Calculated properties

When unstrained ZrO2 (P21/c) is measured, the volume is 11.72 Å³/atom (diffraction).
Task: estimate the DFT-r2SCAN result for rutile-type ZrO2 (P42/mnm) (-1.2% biaxial strain in the (100) plane).
Answer: volume per atom 12.8 Å3/atom

Task: estimate the DFT-r2SCAN result for monoclinic ZrTiGe2Si2 (#3) ((001) in-plane biaxial strain of -0.5%).
Answer: longest Zr–neighbour distance in the first coordination sphere 3.362 angstrom and perpendicular strain ε_⊥ along the (001) normal 0.194 %

Task: estimate the DFT-PBEsol result for monoclinic Ni3Sn2Bi2 (#12) ((001) in-plane biaxial strain of +4.5%) (remark: doubtful: the cell's symmetry or starting geometry may have kept it from a lower structure).
Answer: D(E) averaged from about 0.2 eV below to about 0.2 eV above E_F 0.526 states/eV per atom, E_strain 29.56 meV per atom and mean in-plane stress (negative in compression) 5.230 GPa

Q: What does PBE0 give for monoclinic YSc2N3 (#12) ((001) in-plane biaxial strain of +1.5%)?
A: The calculated band gap E_g is 1.57 eV.